DFT results

At the Stillinger-Weber (force field) level, rhombohedral zinc sulphide [R3m, No. 160] (under an applied pressure of 12 GPa) shows a volume of 18.2 Å³ per atom. Measurements on ZnS (15-layer polytype, R3m) at ambient pressure find a volume of 19.85 Å³/atom (diffraction).

According to DFT-PBE, orthorhombic AsCr2P [Pmn21, No. 31] (uniaxial [010] strain of +2%) has a volume of 13.4 Å³ per atom.